With DFT-r2SCAN, we obtain for LaBeAlSi2 (P3m1) a volume per atom of 20.6 Å³ per atom.
With r2SCAN+rVV10, we obtain for Pt3Pb2Se2 (Cmcm) a volume per atom of 22.5 Å³ per atom.
Calculations on Tc2PdAl2 (I4/mmm, no. 139) with DFT-PBE yield a volume per atom of 14.2 Å³ per atom.
Calculations on InTeCl (indium telluride chloride) (Pmn21, no. 31) with HSE06+D3 yield a volume per atom of 32.7 Å³ per atom.
With DFT-r2SCAN, we obtain for Li4SrN2 (I41/amd) a volume per atom of 13.8 Å³ per atom.
With DFT-HSE06, we obtain for Cu2ZnGeO4 (C222, no. 21) a volume per atom of 14.1 Å³ per atom.
Calculations on RbSbF4 (P21/m) with DFT-r2SCAN yield a volume per atom of 18.0 Å³ per atom.
Calculations on Ba6Hf5TiO18 (P-3m1, no. 164) with DFT-r2SCAN yield a volume per atom of 14.2 Å³ per atom.
Calculations on Au3NbTe4 (Fmm2, no. 42) with DFT-r2SCAN yield a volume per atom of 30.1 Å³ per atom.
With r2SCAN+rVV10, we obtain for AcMgSnH (P4/nmm) a volume per atom of 22.7 Å³ per atom.
Calculations on PON (phosphorus oxynitride) (P32, no. 145) with DFT-r2SCAN yield a volume per atom of 11.2 Å³ per atom.
With DFT-r2SCAN, we obtain for ZrTi2O6 (Pbcn) a volume per atom of 10.5 Å³ per atom.
With DFT-r2SCAN, we obtain for Ba3MgGeN4 (Pnna, no. 52) a volume per atom of 18.5 Å³ per atom.
With DFT-r2SCAN, we obtain for UCo (I213, no. 199) a volume per atom of 15.3 Å³ per atom. In the lab, it shows a volume of 16.05 Å³/atom (diffraction).
With HSE06+D3, we obtain for InCl3 (indium(III) chloride) (P63/mmc, no. 194) a volume per atom of 29.2 Å³ per atom.
Calculations on Pt3SiH3 (P-3m1, no. 164) with DFT-PBEsol yield a volume per atom of 10.1 Å³ per atom.
With r2SCAN+rVV10, we obtain for KMgBr3 (Cmcm, no. 63) a volume per atom of 27.5 Å³ per atom.
Calculations on AlHfF7 (Cmme, no. 67) with DFT-r2SCAN yield a volume per atom of 11.3 Å³ per atom.
With DFT-r2SCAN, we obtain for Cs2SrO2 (Ibam, no. 72) a volume per atom of 26.9 Å³ per atom.
Calculations on K2Sn(OH)6 (potassium stannate trihydrate) (R-3, no. 148) with r2SCAN+rVV10 yield a volume per atom of 10.2 Å³ per atom. In experiments on it, the volume is 10.55 Å³/atom (diffraction).
Calculations on LiGe2Cl3 (P-3m1, no. 164) with r2SCAN+D4 yield a volume per atom of 26.1 Å³ per atom.
With DFT-r2SCAN, we obtain for Sm2VO4(PO4) (C2/m, no. 12) a volume per atom of 13.3 Å³ per atom.
Calculations on CaBN (C2/m) with DFT-r2SCAN yield a volume per atom of 13.6 Å³ per atom.
With DFT-r2SCAN, we obtain for LuIrP (Pnma, no. 62) a volume per atom of 16.2 Å³ per atom.